Task: estimate the DFT-LDA result for Au₂HgSiSe₂Te₂ (Fmm2, orthorhombic).
Answer: cell volume per atom 27 A^3/atom

Task: estimate the HSE result for CaPdCu (Imma, orthorhombic).
Answer: E_form -0.5 eV atom⁻¹

Task: estimate the GGA-PBEsol result for Y₂VAsO₈ (I-4m2, tetragonal).
Answer: E_form -2.8 eV atom⁻¹

Task: estimate the PBEsol+D3(BJ) result for AlN (F-43m) (+4.5% uniaxial strain along [001]).
Answer: cell volume per atom 11 A^3/atom
In experiments on unstrained AlN (P63mc), the volume is 10.43 Å³/atom (diffraction).

Task: estimate the DFT-LDA result for Zr3Sc3Ru2Au4 (I4/mmm).
Answer: E_form -0.7 eV atom⁻¹

Task: estimate the GGA-PBEsol result for TiPtAg (P4/nmm, tetragonal).
Answer: bulk modulus 166 GPa

Task: estimate the r²SCAN result for BaCo2F6 (P-31m) (+1.6% uniaxial strain along [11-20]).
Answer: wavenumber of the lowest-lying optical phonon at the Brillouin zone centre (negative if imaginary) 70.19 1/cm

Task: estimate the r²SCAN+rVV10 result for Sr₂TaNO₃ (Cmcm, orthorhombic) (remark: doubtful).
Answer: reciprocal of the direction-averaged inverse hole effective mass 0.491 m0